DFT results

Compound & Symmetry & System & Method & Remark & Result & experiment \\
\hline
PbTiO3 & P4mm & - & LDA & - & magnetic moment 0.00 μB per atom & - \\
trigonal lithium metaaluminate (LiAlO$_2$) & P$\bar{3}$m1 & neutral $\mathrm{v_{Al}}$ & r2SCAN & - & change of the net moment by a vacancy 3 μB & - \\
ZrO2: monoclinic ZrO2 with 3 C and 1 H added, and 2 O removed, in charge state +1, structure c08b47 & - & - & our DFT code (PBEsol) & - & energy from the start -0.76 eV & - \\
(010)-oriented orthorhombic TaPt surface & Cmcm & - & PBE & - & work function 5.14 eV & - \\
trigonal LiAl$_3$Ti$_2$O$_9$ & P$\bar{3}$ & - & PBEsol & - & calculated band gap 3.36 eV & - \\
B-doped diamond (C) grown at 850 °C with a dopant concentration of 10^17.3 cm⁻³ & - & - & VASP (PBEsol with hybrid band edges) & in holes, at the solubility limit & log10 of the doping limit per cm³ 15.05 & - \\
monoclinic CsSbO$_2$ & C2/c & - & r2SCAN+rVV10 & - & magnetic moment 0.00 μB per atom & - \\
Li2TiF6 & P-31m & - & r2SCAN+rVV10 & - & magnetic moment 0.00 μB per atom & - \\
(11$\bar{2}$0)-oriented hexagonal BaIn$_2$As$_2$ surface & P6$_3$/mmc & - & r2SCAN+rVV10 & - & surface energy 0.82 J/m² & - \\
trigonal CaSn$_2$N$_2$ & P$\bar{3}$m1 & - & r2SCAN+rVV10 & - & magnetic moment 0.00 μB per atom & - \\
BaY2Au3Ge3 & P3m1 & - & PBE & - & volume 23.6 Å³ per atom & - \\
Y2Ir2Al & Immm & (001) surface & RPBE & - & barrier to splitting adsorbed N2 in RPBE 2.30 eV; transition-state energy for splitting N2 in RPBE 2.10 eV; adsorption energy of whole N2 in RPBE -0.20 eV; energy of N2's fragments side by side in RPBE 1.42 eV & - \\
AuMoS2 & P-6m2 & - & PBE & - & magnetic moment 0.00 μB per atom & - \\
ThIr2Si2 & I4/mmm & interstitial H & PBEsol & - & binding energy of one added H atom -0.45 eV; volume that one added H atom takes up 1.9 Å³; change of the cell's net moment with one H atom added 0.00 μB & - \\
Al2O3: α-Al2O3 with 1 Cl and 1 N added, and 3 O removed, structure a83b89 & - & - & r2SCAN & - & energy from the start -0.26 eV & - \\
(10$\bar{1}$0)-oriented MgZn2-type YTc$_2$ surface & - & - & PBE & - & surface energy 1.69 J/m² & - \\
tetragonal ReOsSi$_3$ & P$\bar{4}$c2 & - & r2SCAN & - & volume 14.3 Å³ per atom & - \\
tetragonal beryllium molybdate (BeMoO$_4$) & I$\bar{4}$ & - & DD-r2SCANH with spin-orbit coupling & - & excess of the least direct gap over the band gap by DD-r2SCANH 0.19 eV & - \\
tetragonal RbGaO & I$\bar{4}$m2 & - & r2SCAN & - & density 3.85 g/cm³; energy above competing phases 267 meV/atom; cohesive energy 3.28 eV/atom & - \\
trigonal BaGaSiH & P3m1 & - & r2SCAN & - & density 4.72 g/cm³; energy above competing phases -10 meV/atom; cohesive energy 3.50 eV/atom & - \\
(01$\bar{1}$2)-oriented trigonal CaCo$_2$Al$_4$Si$_3$ surface & P$\bar{3}$m1 & NM calculation & r2SCAN & - & work function 4.23 eV & - \\
tetragonal Rb$_2$ZnSnTe$_4$ & I$\bar{4}$2m & - & r2SCAN+rVV10 & - & volume 34.6 Å³ per atom & - \\
Cu$_2$O:N (N_N = 10^15 cm⁻³, T$_{growth}$ = 600 °C, anion share = 0) & - & - & our DFT code (r2SCAN) & - & log10 of the holes per cm³ 19.14; log10 of the compensating charge per cm³ 13.69; supersaturation -0.0526 eV & - \\
cubic CsBaPt$_4$ & F$\bar{4}$3m & - & r2SCAN & - & volume 21.5 Å³ per atom & - \\
(100)-oriented orthorhombic Pd$_4$P surface & Cmmm & - & r2SCAN & - & work function 4.72 eV & - \\
tetragonal Hf$_2$N$_2$Te & I4/mmm & - & r2SCAN+rVV10 & - & formation energy -1.59 eV per atom & - \\
In$_4$P$_3$Sb (strain: −1%) & - & - & golden rule with model ε(q) on k·p from HSE with spin-orbit coupling, exact exchange interpolated by composition & - & log10 of the direct electron Auger coefficient Cn -29.58 cm⁶/s; log10 of the direct hole Auger coefficient Cp -27.75 cm⁶/s & - \\
orthorhombic niobium dioxide fluoride (NbO$_2$F) & Amm2 & - & r2SCAN+D4 & - & density 3.88 g/cm³ & NbO2F (cubic, Pm-3m): density 4 g/cm³ (298 K) \\
MoC on 1.9 nm HfO2 and 0.7 nm SiO2, oxygen plane with 3 N, contact plane with 4 Ga & - & - & our DFT code (LDA) & - & threshold voltage 0.657 V; log10 of the gate leakage -6.57 A/cm²; effective work function 4.86 eV; work of separation 5.31 J/m² & - \\
tetragonal ordered PtCd$_{0.5}$Zn$_{0.5}$ & P4/mmm & - & PBE & - & volume 16.0 Å³ per atom & volume 15.22 Å³/atom (diffraction) \\
tetragonal LiLaTe$_2$ & I4$_1$/amd & - & r2SCAN+rVV10 & - & formation energy -1.57 eV per atom & - \\
(110)-oriented cubic BeZnAl$_6$As$_8$ surface & F$\bar{4}$3m & - & r2SCAN & - & work function 5.36 eV & - \\